Computed values

Ca3PBr3 (Pm-3m), -0.5% uniaxial deformation along [001]
functional: DFT (LDA)
volume per atom: 27 Å³ per atom

ScPt2Pb (Fm-3m)
functional: DFT-PBEsol
volume per atom: 18 Å³ per atom

Sr2Ag (Pnnm), pressurized to 2 GPa
functional: DFT-PBEsol
density of states N(E) averaged over approximately E_F ± 0.2 eV: 0.704 states/eV per atom

Li2CdSnSeSTe2 (Cm)
functional: AM05
remark: doubtful: it includes the strain energy of another functional's geometry
E_form: -0.6 eV/atom

CdPb2S3 (Immm), (001) biaxial strain, ε = -1.6%
functional: evGW0@r2SCAN
computed electronic band gap: 1.1 eV

LaAl2Si2 (P-3m1), (0001) biaxial strain, ε_∥ = +3%, ε_⊥ = 0
functional: HISS
lowest Γ-point phonon frequency excluding acoustic modes (imaginary reported as negative): 133.3 cm^-1

β-silicon nitride (P6_3/m), +1% uniaxial deformation along [0001]
functional: SG4
volume per atom: 10 Å³ per atom
measured: unstrained Si3N4 (P63/m): volume = 10.39 Å³/atom (150 K, diffraction)

V4Mn5Os (Cmmm)
functional: DFT-PBEsol
density of states N(E) averaged over approximately E_F ± 0.4 eV: 1.091 states/eV per atom
DOS spin polarization near E_F: 16.60 %
modulus of rigidity (Hill average): 119.3 GPa
E_Hill: 310.9 GPa
maximum phonon frequency at Γ (simulation cell): 326.3 cm^-1
maximum local spin moment: 0.633 Bohr magnetons